Simulation summary

Na4TeO5 in P-1, -3.6% biaxial strain in the (100) plane | GGA-PBE (remark: doubtful) | mh* (harmonic average over directions) 6.748 m_0
orthorhombic ZnCdSeTe in #25, -1% uniaxial strain along [010] | GGA-PBEsol | mh* (harmonic average over directions) 0.157 m_0 | energy relative to the unstrained structure 0.533 meV atom⁻¹ | σ (uniaxial, tension positive) -0.565 GPa
trigonal GeSc₄Te₇ in #164 | DFT-LDA | mh* (harmonic average over directions) 0.388 m_0
NaZnP in P63mc | BLYP | mh* (harmonic average over directions) 0.177 m_0 | G_Hill 17.29 GPa | E_VRH 44.00 GPa | elastic stiffness c11 98.36 GPa | elastic stiffness c12 25.14 GPa
spinel tin(IV) nitride, at 9 GPa | r2SCAN meta-GGA (remark: doubtful) | mh* (harmonic average over directions) 0.817 m_0
half-Heusler TiCoSb in F-43m, at 4 GPa | GGA-PBEsol (remark: doubtful) | mh* (harmonic average over directions) 0.760 m_0; vs expt.: TiCoSb (half-Heusler C1b, F-43m) at ambient pressure: hole mass = 1.9 m_e (single crystal, heavy holes, ARPES)
monoclinic YScTa₂O₈ in #3, +1.5% biaxial strain in the (001) plane | GGA-PBEsol (remark: doubtful) | mh* (harmonic average over directions) 2.696 m_0
orthorhombic HfZrS₃O in #71, Imm2 order with 57% unlike pairs | GGA-PBE | mh* (harmonic average over directions) 0.382 m_0 | relative energy vs. Amm2 ordering 100.3 meV atom⁻¹
monoclinic Ga₂AlSbAs₂ in #8, +2% biaxial strain in the (001) plane | r2SCAN meta-GGA | mh* (harmonic average over directions) 0.144 m_0 | energy relative to the unstrained structure 7.420 meV atom⁻¹ | mean in-plane stress σ∥ (positive = tensile) 2.400 GPa
trigonal Mg₃Zn₅O₈ in #156, +2% biaxial strain in the (11-20) plane | PBE+D3(BJ) | mh* (harmonic average over directions) 0.819 m_0
monoclinic Al₄P₂AsSb in #8, +3% uniaxial strain along [010] | GGA-PBE | mh* (harmonic average over directions) 0.246 m_0 | energy relative to the unstrained structure 6.480 meV atom⁻¹ | σ (uniaxial, tension positive) 2.909 GPa
orthorhombic Na₃PS₂Se₂ in #42 | r2SCAN meta-GGA | mh* (harmonic average over directions) 0.788 m_0 | G_Hill 12.66 GPa | E_VRH 32.32 GPa